r2SCAN run on In2AlN2P (#8), neutral aluminum vacancy (V_Al) (next to 1 N), 36-atom supercell, referenced to the pure elements finished: defect formation energy = 5.7 eV
LDA run on BaMn2Sb2 (#139) finished: calculated widest gap near the Fermi level = 0.209 eV, calculated gap between filled and empty levels = 0.209 eV; vs lab value: band gap = 0.41 eV (tetragonal ThCr2Si2-type, four-probe electrical resistivity)
PBE run on WMoSeTe3 (P3m1), neutral W vacancy, 24-atom cell, from the pure elements (remark: doubtful: it includes the strain energy of another functional's geometry) finished: defect formation energy = 2.2 eV
rev-vdW-DF2 run on L12 Pd3Au finished: energy of mixing from Pd and Au in the Fm-3m structure = -56.08 meV/atom